Simulation summary

Q: What does SevenNet-0 (machine-learned potential) give for PbCd2SeTe2 in No. 8?
A: The heat of formation is -0.47 eV/atom.

Task: estimate the PET-OMat-S (machine-learned potential) result for Ni2In3 in No. 164 (under biaxial strain of -1% in the (0001) plane).
Answer: energy difference ΔE with respect to the unstrained lattice 2.016 meV/atom and mean in-plane stress (negative in compression) -1.807 GPa

Task: estimate the HSE06 result for a sheet of molybdenum disulphide (MoS2).
Answer: calculated E_gap 2.15 eV

Task: estimate the PBEsol result for magnesium gallate (MgGa2O4) in No. 139.
Answer: heat of formation -1.45 eV/atom

Q: What does rev-vdW-DF2 give for Cu2CdSnO4 in No. 99 (remark: doubtful)?
A: The magnetization M is 0.03 μB per atom.

Task: estimate the MACE-MPA-0 (machine-learned potential) result for TaSi in Fm-3m.
Answer: bulk modulus K 114 GPa

In experiments on unstrained InGaS3 (P61), the band gap is 2.73 eV (imaging spectroscopic ellipsometry).
Task: estimate the HSE06@PBE result for InGaS3 in No. 148 ([0001] axis strained uniaxially by +0.75%).
Answer: calculated lowest direct bandgap 1.229 eV

As measured, AlN (P63mc) has a volume of 10.43 Å³/atom (diffraction).
Task: estimate the PBEsol result for aluminum nitride (AlN) in No. 194.
Answer: volume 8.5 Å³/atom

Q: What does PBEsol give for KH2PO3Te in No. 8 (uniaxial ε_[010] = +2.4%, ε⊥ = 0) (remark: doubtful)?
A: The harmonic average of the effective mass of holes over crystal directions is 1.712 m_0.

When Th5Sn3 (P63/mcm) is measured, the volume is 30.53 Å³/atom (diffraction).
Task: estimate the r²SCAN result for Th5Sn3 in P63/mcm.
Answer: volume 31.3 Å³/atom

Task: estimate the vdW-DF-cx result for InGaSe2 in No. 160.
Answer: elastic constant C13 14.11 GPa, elastic constant C33 37.49 GPa and elastic constant C44 11.24 GPa

Task: estimate the PBE result for TaW6 in No. 69 (under biaxial strain of +1% in the (010) plane).
Answer: D(E) averaged from about 0.2 eV below to about 0.2 eV above EF 0.393 states/eV per atom, energy difference ΔE with respect to the unstrained lattice 4.395 meV/atom and mean in-plane stress (negative in compression) 4.675 GPa

Task: estimate the r²SCAN result for Mg3Sb2P4 in No. 215.
Answer: D(E) averaged from about 0.2 eV below to about 0.2 eV above EF 0.206 states/eV per atom

Q: What does PBEsol give for cesium bismuth bromide perovskite ([1-100] axis strained uniaxially by +4.5%)?
A: The conduction-band effective mass is 0.38 m_0.

Experimentally, NaS (R-3m) has a volume of 26.23 Å³/atom (diffraction).
Task: estimate the PBEsol result for alpha-sodium disulfide.
Answer: volume 21.9 Å³/atom

Measurements on CdSe (P63mc) find a volume of 28.05 Å³/atom (diffraction).
Q: What does r²SCAN give for wurtzite cadmium selenide?
A: The volume is 28.9 Å³/atom.

Task: estimate the BLYP result for thallium lead iodide (TlPbI3) in No. 221.
Answer: VRH shear modulus G 4.54 GPa, VRH-averaged elastic modulus E 12.16 GPa, elastic constant C11 27.90 GPa, elastic constant C12 4.85 GPa and elastic constant C44 2.15 GPa

Q: What does r2SCAN+rVV10 give for LaZnSbS in No. 129 (under biaxial strain of -4.5% in the (100) plane)?
A: The volume is 24.2 Å³/atom.

Q: What does PBE give for TaCrN2 in No. 187?
A: The magnetization M is 0.20 μB per atom.

Task: estimate the PBE+D3(BJ) result for MoAsI in No. 160 ([1-100] axis strained uniaxially by +2%).
Answer: lattice constant a 3.452 Å, cell length c 18.97 Å, mass per unit volume 7.671 g/cm^3, nearest-neighbor distance averaged over all atoms 2.621 Å, shortest bond length from As to its first coordination sphere 2.554 Å and first-shell As bond distance (max.) 2.566 Å

Task: estimate the r2SCAN+rVV10 result for a sheet of Bi5SbTe9 (under an in-plane biaxial strain of +0.5%).
Answer: EA 4.37 eV

Task: estimate the HSE06@PBE result for Hf2ZrS5Se in No. 156 (under biaxial strain of +0.75% in the (0001) plane).
Answer: calculated lowest direct bandgap 2.215 eV

Q: What does WC give for Ag3Zn in No. 221 (remark: doubtful)?
A: The D(E) averaged from about 0.2 eV below to about 0.2 eV above EF is 0.259 states/eV per atom.

Task: estimate the PBEsol result for CaMgGe in F-43m (-3% biaxial strain in the (111) plane, other dimensions held).
Answer: calculated lowest direct bandgap 1.003 eV